Simulation summary

Task: estimate the HSE result for Co3Au3In2 (Pm) (remark: doubtful: it includes the strain energy of another functional's geometry).
Answer: E_form -0.1 eV/atom

Task: estimate the PET-MAD-S 1.6 (machine-learned potential) result for Ir3Pd5 (P4/mmm).
Answer: E_form 0.2 eV/atom

Task: estimate the optB88-vdW result for NbZn2Sn (P4/mmm).
Answer: E_form 0.0 eV/atom

Q: What does r²SCAN give for LiAlO2 (lithium aluminum oxide) (I-42d)?
A: The E_form is -3.0 eV/atom.
Experiment gives LiAlO2 (P41212) a formation enthalpy of -1190 kJ/mol (298 K, Kubaschewski's thermochemical tables).

Task: estimate the GGA-PBEsol result for MnFePt2Ni4 (P-4m2).
Answer: E_form -0.1 eV/atom

Task: estimate the GGA-PBEsol result for Pd2NiSi2 (P3m1).
Answer: E_form -0.2 eV/atom

Task: estimate the HSE result for MoPd4 (I4/mmm).
Answer: E_form -0.1 eV/atom

Q: What does BEEF-vdW give for MgZrRuRh (P-42m) (remark: doubtful: it includes the strain energy of another functional's geometry)?
A: The E_form is -0.6 eV/atom.

Task: estimate the RPA@r²SCAN result for AlSBr (R3m).
Answer: E_form -1.4 eV/atom

Q: What does GGA-PBEsol give for CsTaF6 (cesium hexafluorotantalate(V)) (R-3)?
A: The E_form is -3.3 eV/atom.

Q: What does r²SCAN give for Sn2OF2 (P42/nmc)?
A: The E_form is -2.0 eV/atom.

Q: What does AM05 give for NaBiTi2O6 (bismuth sodium titanate) (C2/m)?
A: The E_form is -2.5 eV/atom.

Task: estimate the PET-OMat-S (machine-learned potential) result for TiVWCo9 (R3m).
Answer: E_form -0.2 eV/atom

Q: What does TPSS give for Ge5C3 (P-4m2) (remark: doubtful: it includes the strain energy of another functional's geometry)?
A: The E_form is 1.0 eV/atom.

Task: estimate the HSE result for HfMoSi (P-62m) (remark: doubtful: it includes the strain energy of another functional's geometry).
Answer: E_form -0.7 eV/atom

Task: estimate the r²SCAN result for CrBiS2 (R-3m).
Answer: E_form -0.8 eV/atom

Q: What does revTPSS give for Ti2Ru (P-3m1) (remark: doubtful: it includes the strain energy of another functional's geometry)?
A: The E_form is -0.5 eV/atom.

Task: estimate the N12 result for Pb7S2SeTe4 (R3m) (remark: doubtful: it includes the strain energy of another functional's geometry).
Answer: E_form -0.4 eV/atom

Q: What does r²SCAN give for Rb2CaCl2I2 (I4/mmm)?
A: The E_form is -2.2 eV/atom.

Task: estimate the PET-OMat-S+D3(BJ) (machine-learned potential) result for CsKLaBiS4 (P2/m).
Answer: E_form -1.5 eV/atom

Q: What does r²SCAN give for Sn3HfO8 (C222)?
A: The E_form is -2.3 eV/atom.

Task: estimate the MACE-MPA-0 (machine-learned potential) result for Cd4HgS2Te3 (Cm).
Answer: E_form -0.5 eV/atom

Task: estimate the PET-OMat-S (machine-learned potential) result for Ni3In2 (P-3m1).
Answer: E_form 0.0 eV/atom

Q: What does r²SCAN give for TaNb2CN2 (P-3m1)?
A: The E_form is -1.0 eV/atom.

Q: What does WC give for CaTiAs2O8 (C2/m) (remark: doubtful: it includes the strain energy of another functional's geometry)?
A: The E_form is -2.0 eV/atom.

Task: estimate the GGA-PBEsol result for cubic Laves phase PuPt2.
Answer: E_form -0.9 eV/atom
As measured, PuPt2 (Fd-3m) has a formation enthalpy of -190 kJ/mol (298 K, Knudsen effusion mass spectrometry).

Q: What does SevenNet-l3i5 (machine-learned potential) give for V3NbFe2 (P4/mmm)?
A: The E_form is -0.1 eV/atom.

Q: What does r²SCAN give for Na6H4ClF (C2/m)?
A: The E_form is -1.0 eV/atom.

Q: What does LAK give for Rh2Al3 (I4/mmm)?
A: The E_form is -0.9 eV/atom.

Task: estimate the HSE result for CsMnFeCl6 (P-31c) (remark: not the ground state; doubtful: it includes the strain energy of another functional's geometry).
Answer: E_form -1.5 eV/atom

Q: What does GGA-PBEsol give for Hg3ZnSe3Te (Pm)?
A: The E_form is -0.3 eV/atom.

Q: What does RPA@r²SCAN give for WGe2 (tungsten digermanide) (I4/mmm)?
A: The E_form is 0.1 eV/atom.